{"formula": "Ba₂MgCdAs₄", "sg": "I-4m2, no. 119", "xc": "PET-MAD-S 1.6 (machine-learned potential)", "remark": "without LO-TO splitting", "highest Γ-point phonon frequency [1/cm]": 274}
{"formula": "W₂Co₃Al₃", "sg": "P4mm, no. 99", "xc": "MACE-MPA-0 (machine-learned potential)", "lowest Γ-point phonon frequency excluding acoustic modes (imaginary reported as negative) [1/cm]": 94.59}
{"formula": "Sr₃C", "sg": "Cmme, no. 67", "case": "under 2 GPa", "xc": "optB88-vdW", "atomic volume [Å3/atom]": 32.6}
{"formula": "body-centered cubic Ag₃PO₄", "case": "biaxial ε∥ = +2.25%, (001) plane", "xc": "DFT (PBEsol)", "atomic volume [Å3/atom]": 13.5, "observed": "unstrained Ag3PO4 (P-43n): volume = 13.68 Å³/atom (diffraction)"}
{"formula": "Cs₂SnCl₂At₂", "sg": "I4/mmm, no. 139", "xc": "HSE06 hybrid DFT", "atomic volume [Å3/atom]": 45.0}
{"formula": "La₃SnN₂", "sg": "I4/mmm, no. 139", "xc": "SOGGA11", "atomic volume [Å3/atom]": 23.9}
{"formula": "ReAl", "sg": "Pm-3m, no. 221", "case": "lattice fixed to that of MnAl", "xc": "r2SCAN meta-GGA", "average distance from each atom to its closest neighbor [angstrom]": 2.629, "average distance from the Re site to its 8 nearest neighbors [angstrom]": 2.629}
{"formula": "simple cubic Bi", "sg": "Pm-3m", "xc": "r2SCAN meta-GGA", "mass density [g cm⁻³]": 10.05, "average distance from each atom to its closest neighbor [angstrom]": 3.256, "lattice parameter a [angstrom]": 3.256, "average distance from the Bi site to its 6 nearest neighbors [angstrom]": 3.256, "observed": "Bi (R-3m): density = 9.747 g/cm³ (at STP)"}
{"formula": "ZrScRu₇", "sg": "Cm, no. 8", "xc": "DFT (PBEsol)", "density of states within about 0.2 eV of the Fermi energy [states/eV per atom]": 1.046}
{"formula": "W₆CoPtNi₄", "sg": "Amm2, no. 38", "case": "biaxial ε∥ = -3%, (100) plane", "xc": "r2SCAN meta-GGA", "longest Pt bond length in the first coordination shell [angstrom]": 2.732, "ε⊥ (normal to the (100) plane) [%]": 1.927}
{"formula": "NbAu", "sg": "P4/mmm, no. 123", "case": "biaxial ε∥ = -1%, (001) plane", "xc": "HSE06 hybrid DFT", "density of states within about 0.2 eV of the Fermi energy [states/eV per atom]": 0.612, "mean Fermi velocity ⟨vF⟩ [10⁵ m/s]": 6.792, "mean biaxial stress (tension positive) [GPa]": -3.252}
{"formula": "La₂Ir₅PtCd", "sg": "Cm, no. 8", "xc": "BEEF-vdW", "atomic volume [Å3/atom]": 20.1}
{"formula": "Mg3InN3", "sg": "P63/mmc", "xc": "r2SCAN meta-GGA", "remark": "doubtful: the gap is so narrow that the bands may be inverted", "hole effective mass mh* harmonically averaged over directions [m₀]": 0.723}
{"formula": "BaRu₂SbP", "sg": "I4mm, no. 107", "xc": "HSE06 hybrid DFT", "calculated bandgap [eV]": 0.00}
{"formula": "Ba₄AsI₅", "sg": "Immm, no. 71", "xc": "DFT (PBEsol)", "ΔEf [eV per atom]": -1.81}
{"formula": "Fe2MnPd", "sg": "Fm-3m", "case": "at 10 GPa", "xc": "DFT-LDA", "remark": "doubtful", "atomic volume [Å3/atom]": 11.2}